DFT results

Within r2SCAN meta-GGA, an Y₄CN(101) slab (Imma) is found to have a work function of 3.80 eV.
Within optB86b-vdW, Ba₂AuBi (Fm-3m) is found to have a volume of 35.1 Å³/atom.
Within r²SCAN0, tetragonal double perovskite Ba₂YTaO₆ is found to have a calculated least direct gap of 6.23 eV, a density of 7.14 g/cm³ and an energy above competing phases of -90 meV/atom. When Ba2YTaO6 (Fm-3m) is measured, the band gap is 4.6 eV (powder, diffuse reflectance).
Within r²SCAN, from the optical spectrum, Ta5Ga3B (P63/mcm) is found to have a plasma energy of the free electrons of 2.86 eV.
Within r²SCAN+U, SrCoRuO₅ (C2/c) is found to have a density of 5.29 g/cm³ and an energy above competing phases of 37 meV/atom.
Within AMSET without the carriers' screening of phonons (r²SCAN's bands fitted to HSE06's, with spin-orbit coupling), Ga₂GeS (I-42d) (temperature: 900, bands: hse06, carriers: electrons, doping: 19) is found to have a share of polar phonons in the pure crystal's scattering of electrons at 900 K of 87 %, a rate at which polar phonons scatter electrons in the pure crystal at 900 K of 41.1 per ps and a Seebeck coefficient with 10¹⁹ electrons per cm³ at 900 K by AMSET of -220 μV/K.
Within r2SCAN meta-GGA, Cu3TiSe4 (P-43m) is found to have a phonon-limited resistivity at 300 K along the best direction in r2SCAN of 147.50 μΩ cm, a ratio of the highest to the lowest resistivity by direction in r2SCAN of 1.00, a phonon-limited resistivity at 77 K by Ziman's formula in r2SCAN of 25.62 μΩ cm, a rise of the phonon-limited resistivity with temperature at 300 K in r2SCAN of 0.360 % per K, a Drude lifetime of the electrons at 300 K in r2SCAN of 6.9 fs and a plasma energy in r2SCAN of 2.19 eV.
Within rev-vdW-DF2, BiSe₄S (P2/m) is found to have a magnetic moment of 0.00 μB/atom.
Dy₂Rh₃In (P-3m1) was studied in r2SCAN meta-GGA, where its volume equals 18.4 Å³/atom.
a Nb₄CrSi₃(111) slab (I4/mcm) was studied in r2SCAN meta-GGA, where its work function equals 4.24 eV.
Within Boltzmann equation in the hybrid HSE06, CuHg₂GaS₄ (I-4) is found to have a share of the lattice thermal conductivity that is tunnelling between modes at 300 K by the Boltzmann equation in HSE06 of 7.14 %, a ratio of the best direction's lattice thermal conductivity to the worst's at 300 K by the Boltzmann equation in HSE06 of 1.13, a lattice thermal conductivity in HSE06 at 300 K in the worst direction of 1.32 W/(m K), a mean width of the phonons, as a share of their frequency, at 300 K by the Boltzmann equation in HSE06 of 3.59 % and a mean lattice thermal conductivity at 300 K by the Boltzmann equation in HSE06 of 1.43 W/(m K).
BaO₃ (Aea2) was studied in PBEsol, with HSE06's band energies, where its acoustic phonons' share of the electrons' resistance, to the nearest 5% equals 5 %, its momentum relaxation time of electrons equals 5 fs, its electron mobility from full matrix elements, along the best axis equals 8 cm²/(V s), its size of the Seebeck coefficient with 10¹⁸ electrons per cm³, by that model equals 470 μV/K, its electrons' density-of-states mass on HSE06's bands equals 1.13 mₑ and its weighted electron mobility, the mobility times the density-of-states mass to the power 3/2 equals 8 cm²/(V s).
a Cu₂CdO₄(001) slab (I4₁/amd) was studied in r²SCAN+U, where its ionization potential equals 5.56 eV.
Within r²SCAN+U, CeVO₄F (C2/m) is found to have a magnetic moment of 0.00 μB/atom.
Within BSE on r²SCAN, Li2B3O4F3 (P212121) is found to have a linear dichroism of the F K edge of 2.08 Mb and a depth of the F K edge's first peak under the conduction band by the Bethe-Salpeter equation of -0.6 eV.
Within r2SCAN meta-GGA, SrTa₈O₁₄ (Pbam) is found to have a bulk modulus of 203 GPa.
Within r2SCAN meta-GGA, double perovskite Sr₂YOsO₆ is found to have a bulk modulus of 153 GPa.
BaSrMgP₂ (Cmc2₁) (temperature: 300, mass of: Mg, mass: 65.4) was studied in Boltzmann equation in r²SCAN+rVV10, with Mg's mass set to 65.4, where its share of the lattice thermal conductivity that is tunnelling between modes at 300 K by the Boltzmann equation in r2SCAN, with one element's mass changed equals 3.82 %, its share of the heat-carrying phonons' scattering that is by four-phonon collisions at 300 K by the Boltzmann equation in r2SCAN, with one element's mass changed equals 3.6 %, its free path beyond which half of the heat is carried at 300 K by the Boltzmann equation in r2SCAN, with one element's mass changed equals 45.1 nm, its lattice thermal conductivity along a at 300 K by the Boltzmann equation in r2SCAN, with one element's mass changed equals 3.71 W/(m K), its lattice thermal conductivity along b at 300 K by the Boltzmann equation in r2SCAN, with one element's mass changed equals 2.28 W/(m K) and its lattice thermal conductivity along c at 300 K by the Boltzmann equation in r2SCAN, with one element's mass changed equals 2.73 W/(m K).
Ge(TeO3)2 (P21/c) was studied in HSEsol, where its calculated band gap equals 5.36 eV.
Within r2SCAN meta-GGA, Cs2KTa(O2)4 (I-42m) is found to have a calculated least direct gap of 4.01 eV.
Within r²SCAN with independent particles and HSE06's gap, at long wavelengths, AuInSe2 (I-42m) (gap: HSE06, wavelength: 248, thickness: 500) is found to have a long-wave refractive index by independent particles of 2.66 and a long-wave birefringence by independent particles of 0.051.
AgMg₂GaTe₄ (I-42m) was studied in r²SCAN+rVV10, where its lattice thermal conductivity along a at 300 K by the Boltzmann equation in r2SCAN equals 2.59 W/(m K), its lattice thermal conductivity along b at 300 K by the Boltzmann equation in r2SCAN equals 2.59 W/(m K), its lattice thermal conductivity along c at 300 K by the Boltzmann equation in r2SCAN equals 2.49 W/(m K), its free path beyond which half of the heat is carried at 300 K by the Boltzmann equation in r2SCAN equals 74.9 nm, its mean lattice thermal conductivity with one isotope of each element at 300 K by the Boltzmann equation in r2SCAN equals 2.59 W/(m K) and its share of the heat-carrying phonons' scattering that is by four-phonon collisions at 300 K by the Boltzmann equation in r2SCAN equals 23.6 %.
wurtzite CdO (P63mc) (temperature: 300) was studied in r2SCAN meta-GGA, where its lattice thermal conductivity along c at 300 K by the Boltzmann equation in r2SCAN equals 17.50 W/(m K).
PbSb₂Te₄ (R-3m) was studied in vdW-DF-cx, where its calculated band gap equals 0.12 eV.
Co₂As₂O₅ (P-1) was studied in r²SCAN+U, where its volume equals 13.5 Å³/atom.
Within r²SCAN+U+rVV10, Sr2CuO3Cl (P4/nmm) is found to have a calculated least direct gap of 0.44 eV and a calculated band gap with spin-orbit coupling of 0.22 eV.
Within PBE0, ScGaO₃ (C2/m) is found to have a volume of 11.8 Å³/atom.
Within HSEsol, HgBeS₂ (I-42d) is found to have a formation energy of -0.72 eV/atom.
Within r²SCAN+rVV10, ThOTe (P4/nmm) is found to have a bulk modulus of 86 GPa.
chalcopyrite ZnSiSb₂ was studied in Meep, on r²SCAN+rVV10 with the gap of HSE06, where its wire-grid extinction ratio at 193 nm equals 16.0 dB and its wire-grid transmittance at 193 nm equals 33 %.
Within Boltzmann equation in r²SCAN, Zn₂Si₂AsP₃ (C2) is found to have a share of the lattice thermal conductivity that is tunnelling between modes at 300 K by the Boltzmann equation in r2SCAN of 0.00 %, a ratio of the best direction's lattice thermal conductivity to the worst's at 300 K by the Boltzmann equation in r2SCAN of 1.20, a lattice thermal conductivity in its worst direction at 300 K by the Boltzmann equation in r2SCAN of 20.80 W/(m K), a mean width of the phonons, as a share of their frequency, at 300 K by the Boltzmann equation in r2SCAN of 0.70 % and a mean lattice thermal conductivity in r2SCAN at 300 K of 23.1 W/(m K).
The (201) surface of Fe5B2 (C2/c) was studied in r²SCAN+rVV10, where its surface energy equals 3.10 J/m2.